{"formula": "Ba2In2O5", "sg": "I4/mmm", "xc": "GGA-PBEsol", "average volume per atom [A^3/atom]": 16.8, "expt.": "Ba2In2O5 (Ima2): volume = 16.97 Å³/atom (diffraction)"}
{"formula": "Br4InLi", "sg": "Cmmm", "xc": "PBE+D3(BJ)", "average volume per atom [A^3/atom]": 27.4}
{"formula": "GeHfO7Y2", "sg": "Cm", "case": "pressurized to 5 GPa", "xc": "GGA-PBE", "average volume per atom [A^3/atom]": 12.3}
{"formula": "AlMo2W", "sg": "Ama2", "case": "uniaxial strain ε = -2.4% along [001]", "xc": "GGA-PBEsol", "average volume per atom [A^3/atom]": 14.9}
{"formula": "AgCuCoSn", "sg": "F-43m", "case": "at 2.5 GPa", "xc": "SevenNet-0 (machine-learned potential)", "average volume per atom [A^3/atom]": 15.2}
{"formula": "K3N", "sg": "P63/mmc", "xc": "PET-OMat-S (machine-learned potential)", "average volume per atom [A^3/atom]": 28.2, "expt.": "K3N (P63/mcm): volume = 49.98 Å³/atom (diffraction)"}
{"formula": "S5SeSn3", "sg": "P3m1", "case": "uniaxial strain ε = +1.5% along [0001]", "xc": "SevenNet-l3i5+D3(BJ) (machine-learned potential)", "average volume per atom [A^3/atom]": 23.5}
{"formula": "Pt4S3Se3Te2", "sg": "Pm", "xc": "PBE+D3(BJ)", "average volume per atom [A^3/atom]": 20.2}